Calculated properties

B3LYP gives beta-cesium sulphate (remark: without LO-TO splitting) a highest-frequency Γ mode without LO–TO splitting of 1125 cm-1.
r²SCAN+D4 gives spinel disilver tungstate an atomic volume of 14.4 Å³ per atom.
HSE gives EuB6 (Pm-3m) (on the r2SCAN structure) a calculated band-gap energy of 0.00 eV.
G0W0 from r²SCAN predicts that Sr2SnSe5 (P21212, #18) (geometry: r2SCAN-rVV10) has a calculated direct band gap of 2.09 eV.
revPBE+D3 predicts that BiVO2(SeO3)2 (P21/c, #14) has an enthalpy of formation of -1.26 eV per atom.
BLYP gives L12 Fe3Pt (Pm-3m) a total magnetic moment per atom of 2.14 μ_B/atom. When it is measured, the saturation moment per atom is 2.2 μB (Cu3Au (L1_2) type, ordered, extrapolated to 0 K, magnetization).
MS2, Reuss's bound, as under hydrostatic pressure gives xenotime terbium(III) phosphate an incompressibility of 144 GPa.
optB88-vdW predicts that cubic Laves phase LuFe2 has an enthalpy of formation of -0.20 eV per atom.
PBEsol with ACBN0's U's predicts that CsGeB3O7 (Pna21, #33) (at the r²SCAN equilibrium geometry) has a calculated band-gap energy of 7.22 eV. As measured, it has a band gap of 5.76 eV.
B3LYP predicts that chromic sulphate (Cr2(SO4)3) (R-3, #148) has an enthalpy of formation of -1.67 eV per atom. When it is measured, the formation enthalpy is -2931 kJ/mol (298 K).
rVV10 predicts that tetragonal strontium molybdate(VI) (remark: without LO-TO splitting) has a highest-frequency Γ mode without LO–TO splitting of 854 cm-1. Experiment gives it a highest zone-centre phonon of 888 cm⁻¹ (spontaneous Raman).
revTPSS gives vanadium metal (V) (Im-3m, #229) a polycrystalline shear modulus G of 35.2 GPa, an orientation-averaged Young's modulus of 99.6 GPa, a ν_iso of 0.416, a single-crystal elastic constant C11 of 284 GPa, a single-crystal elastic constant C12 of 155 GPa and a single-crystal elastic constant C13 of 155 GPa. In the lab, it shows a shear modulus of 46.7 GPa (A2), a Young's modulus of 127.6 GPa (A2), a Poisson's ratio of 0.363 (bcc), a C11 of 230 GPa (single crystal, 298 K) and a C12 of 119 GPa (single crystal, 300 K).
HSE06+D3 gives CeSn3 (Pm-3m, #221) an enthalpy of formation of -0.74 eV per atom. Experimentally, it has a formation enthalpy of -234.4 kJ/mol (powder, direct calorimetry).
G0W0 from r²SCAN predicts that Li2MoO3(TeO3) (P21/c, #14) (at the r²SCAN equilibrium geometry) has a calculated direct band gap of 5.30 eV.
PBE0 gives orthorhombic PdS2 (Pbca) (on the r2SCAN structure) a calculated band-gap energy of 1.88 eV. When it is measured, the band gap is 0.7 eV.
HSE predicts that BaLa2ZnO5 (I4/mcm, #140) has a lattice parameter a of 6.892 Å and a length of lattice vector c of 11.591 Å. In the lab, it shows a = 6.91, c = 11.598 Å (tetragonal, x-ray powder Rietveld refinement).